| Compound | Space group | Case | measured | Method | Remark | Cell volume per atom [A^3/atom] |
|---|---|---|---|---|---|---|
| chalcopyrite MgSnP2 | - | - | - | r²SCAN | - | 25.0 |
| Hf3ScAg4 | #107 | - | - | HSE12 | - | 19.8 |
| ScZrW4 | #216 | - | - | r²SCAN | - | 18.4 |
| Sr2MgBi2 | #36 | - | - | PET-OMat-S (machine-learned potential) | - | 36.6 |
| BaMgO2 | P4/nmm | - | - | SevenNet-l3i5 (machine-learned potential) | - | 15.7 |
| VP2 | C2/m | - | - | r2SCAN+SOC | - | 13.6 |
| pyrite-type MgF2 | - | - | MgF2 (P42/mnm): volume = 10.88 Å³/atom (diffraction) | PET-OMAD-S (machine-learned potential) | - | 10.1 |
| MgScCuPt | #99 | - | - | r²SCAN | - | 16.6 |
| Nb2GaB | #8 | - | - | PET-OMat-S (machine-learned potential) | - | 15.4 |
| Ba5In | #123 | +1.2% biaxial strain in the (100) plane | - | MACE-MPA-0 (machine-learned potential) | - | 55.6 |
| CaAuCuSi2 | #119 | - | - | HSE | - | 17.6 |
| B2 RuAl | Pm-3m | -3% uniaxial strain along [111] | unstrained RuAl (Pm-3m): volume = 13.39 Å³/atom (diffraction) | r2SCAN-L | - | 13.2 |
| PdIn | #194 | - | - | r²SCAN | - | 20.2 |
| TiSnTe4 | #17 | - | - | r²SCAN | - | 31.5 |
| Ca2P2O7 | #12 | - | Ca2P2O7 (P41): volume = 12.27 Å³/atom (diffraction) | GGA-PBEsol | - | 13.0 |
| Pd5Ni | P4/mmm | - | - | HISS | doubtful | 14.6 |
| PbCaS2 | #166 | - | - | r2SCAN-L | - | 24.9 |
| GaAl3PAs3 | #8 | -0.5% biaxial strain in the (010) plane | - | vdW-DF2 | - | 24.4 |
| Sc2Co | #140 | - | volume = 19.04 Å³/atom (diffraction) | r²SCAN | - | 18.5 |
| CsSrH2F | #123 | - | - | r²SCAN | - | 22.4 |
| AuSbS2 | #62 | - | - | SevenNet-0+D3(BJ) (machine-learned potential) | - | 23.1 |
| La2CuSi | #47 | - | - | HSE | - | 25.2 |
| Ba2SrSc | #99 | - | - | optB88-vdW | - | 45.8 |
| BaPt2As | #122 | -2% uniaxial strain along [110] | - | r²SCAN | - | 27.5 |